AlMoO3 [P21/m] | r²SCAN+U (remark: without scattering by spins) | lattice thermal conductivity along the a axis at 300 K from the Boltzmann transport equation with r2SCAN+U 26.53 W/(m·K) | lattice thermal conductivity along the b axis at 300 K (BTE, r2SCAN+U) 44.33 W/(m·K) | κph ∥ c (300 K, BTE, r2SCAN with Hubbard U) 16.71 W/(m·K) | phonon thermal conductivity κph in the direction where it is highest, from the Boltzmann equation with r2SCAN+U at 300 K 44.33 W/(m·K) | average lattice thermal conductivity of the isotopically pure crystal at 300 K (BTE, r2SCAN+U) 30.72 W/(m·K)
MoBO3 [P6_3/m] | r²SCAN+U (remark: without scattering by spins) | lattice thermal conductivity along the a axis at 300 K from the Boltzmann transport equation with r2SCAN+U 23.45 W/(m·K) | lattice thermal conductivity along the b axis at 300 K (BTE, r2SCAN+U) 23.45 W/(m·K) | κph ∥ c (300 K, BTE, r2SCAN with Hubbard U) 36.18 W/(m·K) | phonon thermal conductivity κph in the direction where it is highest, from the Boltzmann equation with r2SCAN+U at 300 K 36.18 W/(m·K) | average lattice thermal conductivity of the isotopically pure crystal at 300 K (BTE, r2SCAN+U) 29.78 W/(m·K)
Cu3V2O8 [P2_1/c] | r²SCAN+U (remark: without scattering by spins) | lattice thermal conductivity along the a axis at 300 K from the Boltzmann transport equation with r2SCAN+U 6.95 W/(m·K) | lattice thermal conductivity along the b axis at 300 K (BTE, r2SCAN+U) 7.50 W/(m·K) | κph ∥ c (300 K, BTE, r2SCAN with Hubbard U) 4.22 W/(m·K) | phonon thermal conductivity κph in the direction where it is highest, from the Boltzmann equation with r2SCAN+U at 300 K 7.50 W/(m·K) | average lattice thermal conductivity of the isotopically pure crystal at 300 K (BTE, r2SCAN+U) 5.79 W/(m·K)
PbCu2WO6 [Cmcm] | r²SCAN+U (remark: without scattering by spins) | lattice thermal conductivity along the a axis at 300 K from the Boltzmann transport equation with r2SCAN+U 2.48 W/(m·K) | lattice thermal conductivity along the b axis at 300 K (BTE, r2SCAN+U) 1.39 W/(m·K) | κph ∥ c (300 K, BTE, r2SCAN with Hubbard U) 4.50 W/(m·K) | phonon thermal conductivity κph in the direction where it is highest, from the Boltzmann equation with r2SCAN+U at 300 K 4.50 W/(m·K) | average lattice thermal conductivity of the isotopically pure crystal at 300 K (BTE, r2SCAN+U) 2.80 W/(m·K)
LaCrTeO6 [P-31c] | r²SCAN+U (remark: without scattering by spins) | lattice thermal conductivity along the a axis at 300 K from the Boltzmann transport equation with r2SCAN+U 8.62 W/(m·K) | lattice thermal conductivity along the b axis at 300 K (BTE, r2SCAN+U) 8.62 W/(m·K) | κph ∥ c (300 K, BTE, r2SCAN with Hubbard U) 6.27 W/(m·K) | phonon thermal conductivity κph in the direction where it is highest, from the Boltzmann equation with r2SCAN+U at 300 K 8.62 W/(m·K) | average lattice thermal conductivity of the isotopically pure crystal at 300 K (BTE, r2SCAN+U) 7.89 W/(m·K)
NaCuO2 [P2_1/c] | r²SCAN+U | lattice thermal conductivity along the a axis at 300 K from the Boltzmann transport equation with r2SCAN+U 6.20 W/(m·K) | lattice thermal conductivity along the b axis at 300 K (BTE, r2SCAN+U) 5.95 W/(m·K) | κph ∥ c (300 K, BTE, r2SCAN with Hubbard U) 8.63 W/(m·K) | phonon thermal conductivity κph in the direction where it is highest, from the Boltzmann equation with r2SCAN+U at 300 K 9.32 W/(m·K) | phonon mean free path at 50% cumulative lattice thermal conductivity at 300 K (BTE, r2SCAN+U) 28.9 nm | average lattice thermal conductivity of the isotopically pure crystal at 300 K (BTE, r2SCAN+U) 6.70 W/(m·K)
GaMoO4 [I4_1md] | r²SCAN+U (remark: without scattering by spins) | lattice thermal conductivity along the a axis at 300 K from the Boltzmann transport equation with r2SCAN+U 12.10 W/(m·K) | lattice thermal conductivity along the b axis at 300 K (BTE, r2SCAN+U) 12.10 W/(m·K) | κph ∥ c (300 K, BTE, r2SCAN with Hubbard U) 12.30 W/(m·K) | phonon thermal conductivity κph in the direction where it is highest, from the Boltzmann equation with r2SCAN+U at 300 K 12.30 W/(m·K) | average lattice thermal conductivity of the isotopically pure crystal at 300 K (BTE, r2SCAN+U) 12.33 W/(m·K)
SrMoO4 [P2_1/c] | r²SCAN+U | lattice thermal conductivity along the a axis at 300 K from the Boltzmann transport equation with r2SCAN+U 0.72 W/(m·K) | lattice thermal conductivity along the b axis at 300 K (BTE, r2SCAN+U) 1.04 W/(m·K) | κph ∥ c (300 K, BTE, r2SCAN with Hubbard U) 0.87 W/(m·K) | phonon thermal conductivity κph in the direction where it is highest, from the Boltzmann equation with r2SCAN+U at 300 K 1.04 W/(m·K) | phonon mean free path at 50% cumulative lattice thermal conductivity at 300 K (BTE, r2SCAN+U) 3.1 nm | average lattice thermal conductivity of the isotopically pure crystal at 300 K (BTE, r2SCAN+U) 0.87 W/(m·K) [experiment: SrMoO4 (I41/a): thermal conductivity = 4.2 W/(m K) (in the basal plane, 300 K); SrMoO4 (scheelite, I41/a): thermal conductivity = 0.041 W/(cm K) (single crystal, along c)]
CoGeO3 [C2/c] | r²SCAN+U (remark: without scattering by spins) | lattice thermal conductivity along the a axis at 300 K from the Boltzmann transport equation with r2SCAN+U 7.60 W/(m·K) | lattice thermal conductivity along the b axis at 300 K (BTE, r2SCAN+U) 7.32 W/(m·K) | κph ∥ c (300 K, BTE, r2SCAN with Hubbard U) 11.18 W/(m·K) | phonon thermal conductivity κph in the direction where it is highest, from the Boltzmann equation with r2SCAN+U at 300 K 12.64 W/(m·K) | average lattice thermal conductivity of the isotopically pure crystal at 300 K (BTE, r2SCAN+U) 9.05 W/(m·K)
WSi2O6 [C2/c] | r²SCAN+U (remark: without scattering by spins) | lattice thermal conductivity along the a axis at 300 K from the Boltzmann transport equation with r2SCAN+U 5.33 W/(m·K) | lattice thermal conductivity along the b axis at 300 K (BTE, r2SCAN+U) 4.12 W/(m·K) | κph ∥ c (300 K, BTE, r2SCAN with Hubbard U) 7.79 W/(m·K) | phonon thermal conductivity κph in the direction where it is highest, from the Boltzmann equation with r2SCAN+U at 300 K 7.79 W/(m·K) | average lattice thermal conductivity of the isotopically pure crystal at 300 K (BTE, r2SCAN+U) 5.66 W/(m·K)
LiCo(PO4)F [P-1] | r²SCAN+U (remark: without scattering by spins) | lattice thermal conductivity along the a axis at 300 K from the Boltzmann transport equation with r2SCAN+U 4.01 W/(m·K) | lattice thermal conductivity along the b axis at 300 K (BTE, r2SCAN+U) 5.51 W/(m·K) | κph ∥ c (300 K, BTE, r2SCAN with Hubbard U) 4.25 W/(m·K) | phonon thermal conductivity κph in the direction where it is highest, from the Boltzmann equation with r2SCAN+U at 300 K 5.53 W/(m·K) | average lattice thermal conductivity of the isotopically pure crystal at 300 K (BTE, r2SCAN+U) 4.46 W/(m·K)
CuZnVO4 [Imma] | r²SCAN+U (remark: without scattering by spins) | lattice thermal conductivity along the a axis at 300 K from the Boltzmann transport equation with r2SCAN+U 10.01 W/(m·K) | lattice thermal conductivity along the b axis at 300 K (BTE, r2SCAN+U) 7.13 W/(m·K) | κph ∥ c (300 K, BTE, r2SCAN with Hubbard U) 8.18 W/(m·K) | phonon thermal conductivity κph in the direction where it is highest, from the Boltzmann equation with r2SCAN+U at 300 K 10.93 W/(m·K) | average lattice thermal conductivity of the isotopically pure crystal at 300 K (BTE, r2SCAN+U) 8.78 W/(m·K)
BaCoTeO6 [P312] | r²SCAN+U (remark: without scattering by spins) | lattice thermal conductivity along the a axis at 300 K from the Boltzmann transport equation with r2SCAN+U 8.32 W/(m·K) | lattice thermal conductivity along the b axis at 300 K (BTE, r2SCAN+U) 6.97 W/(m·K) | κph ∥ c (300 K, BTE, r2SCAN with Hubbard U) 4.32 W/(m·K) | phonon thermal conductivity κph in the direction where it is highest, from the Boltzmann equation with r2SCAN+U at 300 K 8.32 W/(m·K) | average lattice thermal conductivity of the isotopically pure crystal at 300 K (BTE, r2SCAN+U) 6.59 W/(m·K)